DFT results

HSE06+D3(BJ) run on TeS2 (No. 5), +1.2% biaxial strain parallel to (100) finished: computed direct gap Eg,dir = 2.111 eV
HSE run on In2S3 (No. 166) finished: computed direct gap Eg,dir = 1.857 eV [expt.: In2S3 (β, I41/amd): smallest direct gap 2.03 eV (300 K, optical)]
r²SCAN+D3(BJ) run on ε-InSe (P-6m2) finished: computed direct gap Eg,dir = 0.820 eV [expt.: band gap 1.31 eV (4 K, near-band-edge photoluminescence peak)]
LDA run on CsLiSe (No. 187), at the lattice parameters of CsLiS finished: computed direct gap Eg,dir = 2.211 eV
BLYP run on rock-salt SnTe (No. 225), ε_[110] = +3%, uniaxial finished: computed direct gap Eg,dir = 0.384 eV [expt.: unstrained SnTe (NaCl type, Fm-3m): band gap 0.18 eV (at L)]
LDA run on Si2Sb2TeSe5 (P1) finished: computed direct gap Eg,dir = 0.461 eV
M05-2X run on Al3PAs2 (No. 119), -2% biaxial strain parallel to (001) finished: computed direct gap Eg,dir = 4.840 eV
DD-r²SCANH run on CsSnH (No. 40), shear strain of +2.25% between the [010] and [100] directions finished: computed direct gap Eg,dir = 1.476 eV
LDA run on GaPSSe3 (P1) finished: computed direct gap Eg,dir = 1.742 eV
HISS run on MgZn3Se3Te (No. 25) finished: computed direct gap Eg,dir = 2.606 eV, directionally averaged hole effective mass (harmonic mean) = 0.374 m_e
DD-r²SCANH run on Bi2O2S (No. 164), +1% biaxial strain parallel to (0001) finished: computed direct gap Eg,dir = 2.778 eV
LC-ωPBE run on Ga4BiAs3 (No. 215) finished: computed direct gap Eg,dir = 4.669 eV